Q: What does LAK give for SrTiPt₂Ga (I-4m2) (biaxial ε∥ = -1%, (001) plane)?
A: The volume is 20.6 Å³/atom.

Q: What does optB88-vdW give for RhCu₂Al (P4mm)?
A: The volume is 12.9 Å³/atom.

Task: estimate the HSE06 result for Ca2Rh3Pd (R-3m).
Answer: volume 17.8 Å³/atom

Q: What does r²SCAN give for Al4GaN5 (Immm) (-1.2% biaxial strain in the (001) plane)?
A: The volume is 8.3 Å³/atom.

Q: What does PET-OMat-S (machine-learned potential) give for Sc2SiTe (R-3m) (-1% biaxial strain in the (10-10) plane)?
A: The volume is 22.9 Å³/atom.

Q: What does EAM (force field) give for Ta₅Mo (Cmmm)?
A: The volume is 17.6 Å³/atom.

Q: What does rVV10 give for I (P2/c) (biaxial ε∥ = -2%, (001) plane)?
A: The volume is 41.7 Å³/atom.
Experimentally, unstrained I (Cmce) has a volume of 41.15 Å³/atom (100 K, diffraction).

Task: estimate the HSE06 result for MgPtPdAu (Pmmm).
Answer: volume 15.8 Å³/atom

Q: What does optB86b-vdW give for Zr2TaNbGe2 (P-4m2)?
A: The volume is 18.7 Å³/atom.

Q: What does PBE0 give for Ba2Pd2TeSe (C2/m)?
A: The volume is 27.4 Å³/atom.

Q: What does SevenNet-l3i5 (machine-learned potential) give for Ti₂RhPtGa₂ (P-6m2) (biaxial ε∥ = +2.4%, (0001) plane)?
A: The volume is 15.7 Å³/atom.

Task: estimate the SOGGA result for Gd2B (R-3m).
Answer: volume 24.4 Å³/atom